Calculations on TaNbSi [#69] with DFT-PBEsol yield an atomic volume of 15.9 Å³/atom.

Calculations on Zr4CoAg [#123] with DFT (r2SCAN) yield an E_form of -0.16 eV per atom.

With PET-OMAD-S (machine-learned potential), we obtain for MgCdHg2Se4 [I-42m] an E_form of -0.54 eV per atom.

Calculations on MgY2F8 [#12] with SevenNet-0 (machine-learned potential) (remark: without LO-TO splitting) yield a highest phonon wavenumber at q = 0 (without LO–TO splitting) of 577 cm-1.

With TPSS, we obtain for CaCdMgSi2 [#119] an atomic volume of 21.4 Å³/atom.

With DFT-PBEsol, we obtain for GaAlBN3 [#44] a longitudinal wave velocity of the polycrystalline aggregate of 9.706 km/s, a polycrystalline shear wave velocity of 5.625 km/s and a Θ_D (elastic) of 890.9 K.

Calculations on W2GeC [#194] with optB88-vdW yield a N(E) within ~0.2 eV of E_F of 0.525 states/eV per atom, a Voigt–Reuss–Hill shear modulus of 68.86 GPa, a Young's modulus (Voigt–Reuss–Hill average) of 187.3 GPa, an elastic tensor component C11 of 291.9 GPa, an elastic tensor component C12 of 169.1 GPa and an elastic tensor component C13 of 194.5 GPa.

With OFR2, we obtain for ScYPt2 [#123] an E_form of -1.22 eV per atom.

With DFT-PBEsol, we obtain for rutile hafnium(IV) oxide (-2% (001) biaxial strain) (remark: without LO-TO splitting) a highest phonon wavenumber at q = 0 (without LO–TO splitting) of 836 cm-1. Experiment gives unstrained HfO2 (P21/c) a highest zone-centre phonon of 773 cm⁻¹ (Raman scattering).

Calculations on TiPt2Se5Te [#8] with r²SCAN+D3(BJ) yield a lowest zone-centre optic mode frequency (negative when imaginary) of 31.36 cm-1.

Calculations on Ga2Si2O7 [#12] with DFT-PBEsol yield a lowest zone-centre optic mode frequency (negative when imaginary) of 56.31 cm-1, an orientationally averaged electronic relative permittivity ε_r,∞ of 3.499 and a directionally averaged long-wavelength refractive index of 1.871.

With DFT (r2SCAN), we obtain for ordered Ga0.25Al0.75N [#8] a shortest bond length from Ga to its first coordination sphere of 1.934 Å and a maximum distance from Ga to its first-shell neighbors of 1.955 Å.